{"compound": "Ni", "space_group": "Cmcm", "observed": "Ni (Fm-3m): ordered moment 0.62 μB (for Ni, neutron scattering)", "method": "WC", "DOS at EF [states/eV per atom]": 1.669, "mean Fermi speed [10⁵ m/s]": 2.248, "spin polarisation near the Fermi level [%]": -77.56, "maximum spin magnetic moment on a single atom [Bohr magnetons]": 0.665}
{"compound": "Mn2SeTe", "space_group": "R-3m", "system": "sheared by +3.6% between the [11-20] and [1-100] axes", "method": "PET-OMat-S (machine-learned potential)", "elastic strain energy [meV/atom]": 2.209, "shear stress component [GPa]": 0.926}
{"compound": "SnSi2Ge3", "space_group": "P3m1", "system": "-1% [0001] uniaxial strain", "method": "GFN1-xTB (tight binding)", "mean atomic volume [A^3/atom]": 24.5}
{"compound": "TiV3O8", "space_group": "C2/m", "system": "sheared by +0.75% between the [100] and [010] axes", "method": "DFT-LDA", "magnetic moment [Bohr magnetons per atom]": 0.23}
{"compound": "perovskite-type RbNbO3", "space_group": "Amm2", "system": "+2.4% [001] uniaxial strain", "method": "DFT (PBEsol)", "elastic strain energy [meV/atom]": 2.843, "σ (uniaxial, tension positive) [GPa]": 2.974}
{"compound": "Na2MgGeO4", "space_group": "C2/m", "system": "under biaxial strain of +3% in the (001) plane", "method": "DFT (PBEsol)", "theoretical band gap [eV]": 2.58}
{"compound": "AlPS4", "space_group": "P-42c", "system": "under biaxial strain of +1% in the (001) plane", "observed": "unstrained AlPS4 (P222): volume 23.99 Å³/atom (diffraction)", "method": "PBE+D3(BJ)", "mean atomic volume [A^3/atom]": 23.5}
{"compound": "CsGeI2Br", "space_group": "Pmmm", "system": "under biaxial strain of +2% in the (001) plane", "method": "r2SCAN meta-GGA", "softest optical mode frequency at q = 0 (negative if unstable) [1/cm]": -133.3}
{"compound": "Ba2LaTaO6", "space_group": "R-3", "system": "under biaxial strain of +1.5% in the (0001) plane", "method": "r2SCAN meta-GGA", "theoretical band gap [eV]": 4.04}
{"compound": "Cs3BrI2", "space_group": "C2/m", "method": "PBE+D3(BJ)", "hole conductivity effective mass (directional harmonic mean) [m0]": 1.190, "isotropic shear modulus μ (Hill approximation) [GPa]": 7.79, "Young's modulus (Voigt–Reuss–Hill average) [GPa]": 19.35}
{"compound": "Ta2Mo2Ge3Si5", "space_group": "Amm2", "method": "MACE-MPA-0 (machine-learned potential)", "remark": "without LO-TO splitting", "ω_max(Γ) [1/cm]": 350}
{"compound": "TaNb3Ni2C", "space_group": "Fd-3m", "method": "DFT (PBE)", "mean atomic volume [A^3/atom]": 14.4}
{"compound": "zinc blende ZnTe", "system": "ε_biax = +1.5% in the (001) plane, all other strains zero", "method": "DFT (PBE)", "elastic strain energy [meV/atom]": 3.907, "half-trace of the in-plane stress tensor (compression negative) [GPa]": 1.392}
{"compound": "LiC6", "space_group": "P6/mmm", "system": "+1.5% biaxial strain in the (0001) plane", "method": "DFT (PBEsol)", "density of electronic states g(E) within roughly 0.2 eV on either side of the Fermi level [states/eV per atom]": 0.160, "elastic strain energy [meV/atom]": 10.89, "half-trace of the in-plane stress tensor (compression negative) [GPa]": 15.47}
{"compound": "ZnSe", "space_group": "P4/nmm", "method": "PBE+D3(BJ)", "E − EZB [meV/atom]": 166.5}
{"compound": "Be2PI", "space_group": "P3m1", "method": "PBE+D3(BJ)", "static dielectric constant ε0": 8.9}
{"compound": "W4SeTe7", "space_group": "Pm", "system": "under biaxial strain of +4.5% in the (001) plane", "method": "PBE+D3(BJ)", "mean atomic volume [A^3/atom]": 25.2}
{"compound": "Pb5C3Ge2", "space_group": "P3m1", "method": "DFT (PBEsol)", "remark": "doubtful: it includes the strain energy of another functional's geometry", "formation enthalpy [eV atom⁻¹]": 1.12}
{"compound": "FeSiAs", "space_group": "F-43m", "method": "DFT (PBE)", "formation enthalpy [eV atom⁻¹]": 0.02}
{"compound": "HfTaSiGe", "space_group": "Pm", "method": "DFT (PBEsol)", "density [g/cm³]": 11.70, "⟨dNN⟩ [Å]": 2.546, "a-axis lattice constant [Å]": 5.131, "unit cell dimension b [Å]": 3.778, "c-axis lattice parameter [Å]": 7.210, "conventional unit-cell parameter β [degrees]": 110.8}
{"compound": "TaVS5", "space_group": "Pm", "system": "P = 2.5 GPa", "method": "DFT-LDA", "maximum distance from S to its first-shell neighbors [Å]": 2.363, "volumetric change [%]": -4.331}
{"compound": "MgZn2O3", "space_group": "Imm2", "method": "PBE+D3", "mean atomic volume [A^3/atom]": 12.2}
{"compound": "Ti2MoRu3Si3", "space_group": "Amm2", "method": "r2SCAN meta-GGA", "formation enthalpy [eV atom⁻¹]": -0.71}
{"compound": "InBr", "space_group": "Cmcm", "observed": "a = 4.46, b = 12.39, c = 4.73 Å (diffraction, on the paper's own axes), density 4.98 g/cm³", "method": "r2SCAN meta-GGA", "a-axis lattice constant [Å]": 4.576, "unit cell dimension b [Å]": 12.42, "c-axis lattice parameter [Å]": 4.580, "density [g/cm³]": 4.968, "⟨dNN⟩ [Å]": 2.990}